When Co$_6$Cu (001) (C2/m) (film 7.3 angstroms in thickness) is calculated with GGA-PBEsol, the net spin moment is 1.5 μB/atom.

We ran GGA-PBEsol on RbLiRuF$_6$ (11$\bar{2}$0) (P312) (film 5.3 angstroms in thickness) and found that its net spin moment is 0.4 μB/atom.

We ran rev-vdW-DF2 on a 2D sheet of InSnCrF$_6$ (P3) (2 layers thick) and found that its net spin moment is 0.3 μB/atom.

We ran HSE on SrRuOsO$_6$ (11$\bar{2}$0) (P312) (film 7.9 angstroms in thickness) (remark: doubtful) and found that its net spin moment is 0.1 μB/atom.

We ran r²SCAN on a film, in (010) orientation, of MnB$_4$ (≈11 Å thick, B → Ga substitution at the outermost B sites) (remark: doubtful) and found that its net spin moment is 0.0 μB/atom.

We ran HISS on KIrF$_6$ (11$\bar{2}$0) (R$\bar{3}$m) (film 11.4 angstroms in thickness) and found that its net spin moment is 0.2 μB/atom.

We ran rVV10 on TiRhCoSn (110) (F$\bar{4}$3m) (film 6.5 angstroms in thickness) (remark: not the ground state) and found that its net spin moment is 0.0 μB/atom.

When a film, in (0001) orientation, of CoNi$_2$ (approximately 12 Å thick, {111} in cubic notation) is calculated with r²SCAN, the net spin moment is 1.1 μB/atom.

We ran GGA-PBEsol on MgVO$_3$ (110) (Cmcm) (film 18.6 angstroms in thickness) and found that its net spin moment is 0.2 μB/atom.

When PdNi$_2$ (10$\bar{1}$0) (P$\bar{3}$m1) (film 9.0 angstroms in thickness) is calculated with DFT-LDA, the net spin moment is 0.6 μB/atom.

When V$_6$AlSn (Pm$\bar{3}$) is calculated with HSE, the net spin moment is 0.3 μB/atom.

We ran GGA-PBEsol on the (110) surface of Co4Pt3Pd2Ni (P4/mmm) (7.5 Å film) and found that its net spin moment is 1.0 μB/atom.

When MnFe$_8$ (I4/mmm) is calculated with WC, the net spin moment is 1.9 μB/atom.

We ran r²SCAN on the (100) surface of WFe2Ni (I-4m2) (3.6 Å film) and found that its net spin moment is 1.4 μB/atom.

When HfMoWO9 (P4mm) is calculated with HISS, the net spin moment is 0.2 μB/atom.

We ran HSE on hexagonal Fe3HoC2 (P6/mmm, #191) and found that its net spin moment is 1.1 μB/atom.

We ran r²SCAN on Ir$_8$Co (100) (I4/mmm) (film 8.0 angstroms in thickness) and found that its net spin moment is 0.2 μB/atom.

When the (001) surface of UMn4P2 (P42/mnm) (3.6 Å film) is calculated with r²SCAN (remark: doubtful), the net spin moment is 1.1 μB/atom.

When Y$_2$MnGa$_3$ (10$\bar{1}$0) (P6$_3$/mmc) (film 4.8 angstroms in thickness) is calculated with HSE, the net spin moment is 0.6 μB/atom.

We ran MS-PBEl on IrNi$_3$Pd$_2$ (Amm2) and found that its net spin moment is 0.6 μB/atom.

We ran r²SCAN on Fe$_7$Ga$_3$ (C2/m) and found that its net spin moment is 1.7 μB/atom.

When a 2D sheet of MnPSe$_4$ (C2/m) (2 layers thick) is calculated with DFT-LDA, the net spin moment is 0.4 μB/atom.

When the (10-10) surface of Mn2Fe3Al4 (P-3m1) (7.1 Å film) is calculated with HISS, the net spin moment is 1.7 μB/atom.

We ran PBEsol+SOC on MgEr2 (I4/mmm) and found that its net spin moment is 1.4 μB/atom.

When Pd$_3$Ni$_2$ (110) (C2/c) (film 8.2 angstroms in thickness) is calculated with GGA-PBEsol, the net spin moment is 0.5 μB/atom.

When Co$_2$Pd$_2$Ni$_3$ (11$\bar{2}$0) (R3m) (film 6.4 angstroms in thickness) is calculated with GGA-PBEsol, the net spin moment is 0.9 μB/atom.

When the (11-20) surface of MoRu4Co (P-6m2) (8.1 Å film) is calculated with vdW-DF2, the net spin moment is 0.3 μB/atom.

When NiI$_3$ (P321) is calculated with r²SCAN, the net spin moment is 0.3 μB/atom.

When TlFeBr$_3$ (010) (Pnma) (film 3.8 angstroms in thickness) is calculated with HISS, the net spin moment is 0.8 μB/atom.

When EuRu$_2$As$_2$ (I4/mmm) is calculated with GGA-PBEsol, the net spin moment is 1.4 μB/atom. In the lab, EuRu2As2 (I4/mmm) shows a saturation moment per atom of 1.352 μB (polycrystal, 2 K, SQUID magnetometry in 10 kOe).

When a film, in (110) orientation, of MgMnRhPt (≈9 Å thick, Mg → Zn substitution at the outermost Mg sites) is calculated with r²SCAN, the net spin moment is 1.2 μB/atom.

When EuCuOSe (100) (P4/nmm) (film 5.9 angstroms in thickness) is calculated with GGA-PBEsol, the net spin moment is 1.5 μB/atom.